Within DFT (r2SCAN), YLiSe2 in Cm, #8 is found to have a calculated band gap of 0.68 eV.
Within hybrid DFT (HSE06), ThW2O8 in I4/m is found to have a calculated band gap of 5.47 eV.
Within hybrid DFT (HSE06), LiAs3O4Cl2 in Cc, #9 is found to have a calculated band gap of 4.22 eV.
Within hybrid DFT (HSE06), Nb3YS6 in R32, #155 is found to have a calculated band gap of 1.02 eV.
Within hybrid DFT (HSE06), CdSrBaSb2 in Cmc2_1, #36 is found to have a calculated band gap of 0.93 eV.
α-SnPbF4 was studied in hybrid DFT (HSE06), where its calculated band gap equals 4.41 eV. As measured, SnPbF4 (fluorite, Fm-3m) has a band gap of 3.5 eV (quenched to room temperature).
Bi2Pb3O3 in P2_1/m, #11 was studied in hybrid DFT (HSE06), where its calculated band gap equals 0.18 eV.
Within DFT (PBE), Ta8Al in I4/mmm is found to have a calculated band gap of 0.00 eV.
Hf2LiCsS5 in Cm, #8 was studied in hybrid DFT (HSE06), where its calculated band gap equals 2.67 eV.
Within hybrid DFT (HSE06), CaSrBaSeO6 in F-43m, #216 is found to have a calculated band gap of 4.48 eV.
Within hybrid DFT (HSE06), CuGe2P3 in Cc, #9 is found to have a calculated band gap of 0.64 eV. As measured, CuGe2P3 (phase not stated) has a band gap of 0.9 eV (298 K).
Al6Li5H2F2 in P-3m1, #164 was studied in r²SCAN+rVV10, where its calculated band gap equals 0.00 eV.
NiAs-type MnSe in P6_3/mmc, #194 was studied in hybrid DFT (HSE06), where its calculated band gap equals 2.21 eV. As measured, MnSe (NaCl type, Fm-3m) has a band gap of 2.5 eV.
Within DFT (r2SCAN), Pt3NiSc4 in Im-3m, #229 is found to have a calculated band gap of 0.00 eV.
Ti2O3(OH)2·2H2O in C2/m, #12 was studied in hybrid DFT (HSE06), where its calculated band gap equals 4.43 eV.
Within r²SCAN+rVV10, Na2SnAs2 in P-4m2 is found to have a calculated band gap of 0.00 eV.
matlockite PbClF was studied in hybrid DFT (HSE06), where its calculated band gap equals 4.60 eV. As measured, it has a band gap of 5.2 eV (single crystal, reflection spectroscopy).
S3O8 in Cm was studied in an optimally tuned hybrid, where its calculated band gap equals 8.91 eV.
Cd5Ti7SnO20 in P1 was studied in hybrid DFT (HSE06), where its calculated band gap equals 1.75 eV.
Within DFT (r2SCAN), Al3Be3C3N in R-3m, #166 is found to have a calculated band gap of 0.00 eV.
SnPbCs2Br6 in Fm-3m, #225 was studied in r²SCAN+rVV10, where its calculated band gap equals 1.14 eV.
Within hybrid DFT (HSE06), CuBe2GaS4 in I-4 is found to have a calculated band gap of 3.38 eV.
Within DFT (r2SCAN), SnPtMg in P-62m, #189 is found to have a calculated band gap of 0.00 eV.
InOF in Fddd, #70 was studied in hybrid DFT (HSE06), where its calculated band gap equals 3.18 eV.
Within DD-r²SCANH with spin-orbit coupling, SnBa2BrF5 in P4mm, #99 is found to have a calculated band gap of 7.06 eV.
Within hybrid DFT (HSE06), CrBaS2Br in P4/mmm, #123 is found to have a calculated band gap of 0.00 eV.
K3Nb3O6(BO3)2 in P31m was studied in DFT (r2SCAN), where its calculated band gap equals 2.91 eV.
Within DFT (r2SCAN), Hf4CN3 in R-3m, #166 is found to have a calculated band gap of 0.00 eV.
HgPbF4 in P4/mmm, #123 was studied in hybrid DFT (HSE06), where its calculated band gap equals 3.25 eV.
TiBiBO5 in P2_1/c, #14 was studied in hybrid DFT (HSE06), where its calculated band gap equals 4.05 eV.
Within hybrid DFT (HSE06), K4HBr3 in Pm-3m, #221 is found to have a calculated band gap of 4.44 eV.
Within r²SCAN+rVV10, KAsBr6 in R-3, #148 is found to have a calculated band gap of 0.24 eV.